Computed values

PBEsol gives CuWO4 (P21/c) (remark: not the ground state) a V/N of 10.9 Å3/atom. Experimentally, CuWO4 (P-1) has a volume of 11.10 Å³/atom (diffraction).
HISS gives a (100)-oriented slab of Ba1 Co1 Si2 (≈10-Å-thick layer with the outermost Ba substituted by Ca, indices in the ordered crystal's lattice basis) a theoretical VBM–CBM gap of 0.00 eV.
PBEsol predicts that B4PAs2Sb (R3m) has a C13 of 41.70 GPa, a C33 of 330.8 GPa, a C44 of 107.3 GPa, a Poisson's ratio νH in the Hill approximation of 0.159, an empirically predicted hardness HV of 17.90 GPa and a speed of sound (longitudinal, polycrystalline) of 7.574 km/s.
r2SCAN predicts that V_Mn[0] (12-fold site) in cubic C1 Mn4 (Pm3̄m) (periodic cell with 40 atoms) (remark: doubtful: a reported test of magnetic order or of stability may not show what is said of it) has a total spin magnetic moment of the cell of 95.85 μ_B and a largest atomic spin magnetic moment of 4.000 μ_B.
r2SCAN gives Mg substituting for Al (site 3 of 3) in In2Ga2Al3N7 (Cm) (1 in 6) (remark: doubtful: the moment doesn't fit the electron count, so bands are partly filled on this k-mesh) a total spin magnetic moment of the cell of 0.688 μ_B and a largest atomic spin magnetic moment of 0.137 μ_B.
r2SCAN predicts that Co_Ge[0] in orthorhombic Co3 Ge2 Ru3 Si4 (Amm2) (36-atom supercell, elemental reference states) has an E_f of -0.11 eV.
r2SCAN predicts that the (001) surface of Zr2ZnC (Cmcm) (4.5 Å film) has an electronic density of states near the Fermi level (within about 0.2 eV) of 0.696 states/eV per atom.
HSE06 gives a monoclinic S6 Sc5(010) slab (C2/m) (16.3 Å slab) (remark: doubtful: it includes the strain energy of another functional's geometry) a surface energy per unit area of 1.50 J m⁻².
r2SCAN+D3(BJ) predicts that V_Nb[0] in tetragonal Hf1 Nb1 O4 (P4̄2₁m) (24-atom supercell, elemental reference states) (remark: doubtful: it includes the strain energy of another functional's geometry) has an E_f of 4.53 eV.
HSE06 predicts that the (010) surface of monoclinic SrTeO₄ (strontium tellurate) (P2/c) (12.1 Å slab) has an ionization potential (IP) of 6.57 eV.
HISS+SOC gives an orthorhombic Al1 In1 O3(100) slab (Pnma) (10.5 Å slab) a theoretical smallest direct gap of 4.325 eV.
SOGGA predicts that a monoclinic Co2 Fe1(001) slab (C2/m) (4.0 Å slab) has a WF of 4.84 eV.